{"compound": "monoclinic Al3Ga5As4Sb4", "space_group": "No. 8", "method": "MS0", "calculated largest energy gap near the Fermi level [eV]": 0.354, "calculated energy gap between occupied and unoccupied states [eV]": 0.354}
{"compound": "monoclinic WAs2", "space_group": "No. 12", "method": "r2SCAN", "unit-cell edge length a [angstrom]": 9.076, "lattice constant b [angstrom]": 3.349, "c-axis length [angstrom]": 7.712, "measured": "a = 9.079, b = 3.318, c = 7.692 Å (on the paper's own axes)"}
{"compound": "NbHf3VC5", "system": "(010) thin film, about 9 Å thick (on the ordered crystal's own axes), with Ta for the outermost Nb", "method": "PBEsol", "electron work function [eV]": 3.87}
{"compound": "orthorhombic CaBa3TeSe3", "space_group": "No. 38", "method": "HSE06", "average distance between Te and its 6 nearest neighbours [angstrom]": 3.355}
{"compound": "tetragonal La5PSe4", "space_group": "No. 139", "method": "r2SCAN", "mean density of states in a window of roughly ±0.4 eV centred on E_F [states/eV per atom]": 0.521}
{"compound": "monoclinic Ni3Si4", "space_group": "No. 12", "method": "LDA", "mean density of states in a window of roughly ±0.4 eV centred on E_F [states/eV per atom]": 0.319}
{"compound": "monoclinic SnCdCu2STe3", "space_group": "No. 8", "system": "selenium-on-tellurium substitution (site 2 of 2), 1 in 12", "method": "PBEsol", "ΔE_sub [eV]": -0.34}
{"compound": "tetragonal Co4NbTi3", "space_group": "No. 123", "method": "PBEsol", "unit-cell edge length a [angstrom]": 2.892, "c-axis length [angstrom]": 12.25, "D_calc [g/cc]": 7.651, "mean nearest-neighbour distance [angstrom]": 2.505, "average distance between Nb and its 8 nearest neighbours [angstrom]": 2.736}
{"compound": "triclinic K3H2GeNO3", "space_group": "No. 2", "system": "neutral hydrogen vacancy (site 2 of 2), 40-atom cell, from the pure elements", "method": "PET-OMat-S (machine-learned potential)", "E_f [eV]": 2.26}
{"compound": "tetragonal Cu2Rh4Sc2B", "space_group": "No. 139", "system": "neutral scandium on the copper site, 36-atom cell", "method": "PBEsol", "mean density of states in a window of roughly ±0.4 eV centred on E_F [states/eV per atom]": 0.258}
{"compound": "orthorhombic Pd2LaGeSb", "space_group": "No. 67", "system": "silicon-on-germanium substitution, 1 in 6", "method": "r2SCAN", "ΔE_sub [eV]": -0.10}
{"compound": "rhombohedral NiPtCoSi3", "space_group": "No. 160", "method": "rMS-RPBEl", "remark": "doubtful: it includes the strain energy of another functional's geometry", "ΔE_f [eV/atom]": -0.33}
{"compound": "monoclinic Ag3BaSb2", "space_group": "No. 12", "system": "(110) surface plane, 4.4 Å film", "method": "HSE06", "valence band maximum below the vacuum level [eV]": 3.37}
{"compound": "monoclinic AlTaF5", "space_group": "No. 12", "method": "PBEsol", "remark": "doubtful: it relaxed to a cell whose proportions differ from the given one's by over 8%", "mean density of states in a window of roughly ±0.4 eV centred on E_F [states/eV per atom]": 0.804}
{"compound": "trigonal Bi2Zn2Ca", "space_group": "No. 164", "system": "(10-11) surface plane, 7.0 Å film", "method": "r2SCAN", "mean nearest-neighbour distance [angstrom]": 2.814, "height difference between the highest and lowest nuclei in the film [angstrom]": 4.123, "shortest interatomic distance d_min [angstrom]": 2.665}
{"compound": "triclinic Ag2KRbCl6", "space_group": "No. 2", "method": "HSE06", "remark": "doubtful: it includes the strain energy of another functional's geometry", "mixing energy relative to KAgCl3 and RbAgCl3 in the C2/c structure [meV atom⁻¹]": -1.401}
{"compound": "WV", "system": "(100) thin film, about 8 Å thick, with Zr for the outermost V", "method": "r2SCAN-L", "electron work function [eV]": 3.78}
{"compound": "orthorhombic FeZr3N", "space_group": "No. 63", "system": "(110) surface plane, 9.3 Å film", "method": "r2SCAN+rVV10", "electron work function [eV]": 3.16}
{"compound": "rock-salt KBr", "system": "neutral xenon in an interstitial position, 54-atom cell", "method": "HSE06", "calculated largest energy gap near the Fermi level [eV]": 4.661, "calculated energy gap between occupied and unoccupied states [eV]": 4.661, "measured": "undoped KBr (Fm-3m): band gap = 7.4 eV"}
{"compound": "monoclinic Y3Ca3P3TeS2", "space_group": "No. 8", "method": "r2SCAN", "incompressibility [GPa]": 65}
{"compound": "stannite CdCu2SiTe4", "space_group": "No. 121", "method": "ωB97X", "calculated largest energy gap near the Fermi level [eV]": 5.281, "calculated energy gap between occupied and unoccupied states [eV]": 5.281}
{"compound": "trigonal Al3Cu2", "space_group": "No. 164", "system": "zinc-on-aluminum substitution (6-fold site), 1 in 18", "method": "r2SCAN+SOC", "mean density of states in a window of roughly ±0.4 eV centred on E_F [states/eV per atom]": 0.231}
{"compound": "Ga3Al4As7", "space_group": "R3", "system": "neutral As vacancy (site 3 of 3), 28-atom cell, from the pure elements", "method": "HSE06", "remark": "doubtful: it includes the strain energy of another functional's geometry", "E_f [eV]": 4.82}
{"compound": "tetragonal RuMoV2", "space_group": "No. 123", "method": "HSE06", "mean density of states in a window of roughly ±0.4 eV centred on E_F [states/eV per atom]": 0.378}